First-principles data

Formula	Symmetry	expt.	Theory	Volume [Å³ per atom]
BaSi	Cmcm	volume = 30.97 Å³/atom (diffraction)	r2SCAN	32
Au<sub>2</sub>AgSn	P-6m2	-	LDA	21
alpha-Zr<sub>2</sub>N<sub>2</sub>S	-	volume = 14.43 Å³/atom (diffraction)	r2SCAN	15
WNbGeSi<sub>3</sub>	P4mm	-	PBEsol	14